Simulation summary

| formula | space group | system | theory | computed G0W0 band gap [eV] | experimental value |
|---|---|---|---|---|---|
| monoclinic MgTeO₄ | P2₁/c | - | G₀W₀@r²SCAN | 4.19 | - |
| AgIn3P2Te2 | P-4m2 | - | G₀W₀@r²SCAN | 0.72 | - |
| tetragonal HeBa₃In₂O₆ | I4/mmm | - | G₀W₀@r²SCAN | 3.82 | - |
| wurtzite gallium nitride | P6₃mc | atoms: as cut, against: CdTe | G₀W₀@r²SCAN | 3.51 | band gap 3.34 eV |
| orthorhombic TaSbO₄ | Pbcn | - | G₀W₀@r²SCAN | 3.67 | TaSbO4 (phase not stated): band gap 3.7 eV (powder) |
| Si3As4 | P-43m | - | G₀W₀@r²SCAN | 1.10 | - |
| trigonal Ca₂In₂S₅ | P3̄m1 | - | G₀W₀@r²SCAN | 2.19 | - |
| rhombohedral PbHgO₂ | R3̄m | atoms: as cut, against: Si | G₀W₀@r²SCAN | 2.22 | - |
| Cs3(CO3)Cl | R-3c | - | G₀W₀@r²SCAN | 6.41 | - |
| wolframite-type scandium tantalate | - | - | G₀W₀@r²SCAN | 6.37 | - |
| tetragonal MgGa₂SnN₄ | I4̄2m | - | G₀W₀@r²SCAN | 2.66 | - |
| orthorhombic lanthanum dititanate | Cmc2₁ | - | G₀W₀@r²SCAN | 4.69 | La2Ti2O7 (monoclinic perovskite, P21): band gap 3.8 eV |
| TlSe-type thallium indium ditelluride | - | - | G₀W₀@r²SCAN | 1.18 | band gap 0.86 eV (indirect) |
| stillwellite-type BaBAsO₅ | - | - | G₀W₀@r²SCAN | 7.27 | - |
| trigonal Na₂GeTeO₆ | P3̄1c | - | G₀W₀@r²SCAN | 5.97 | - |
| rhombohedral HgGa₂Te₂ | R3̄m | - | G₀W₀@r²SCAN | 1.16 | - |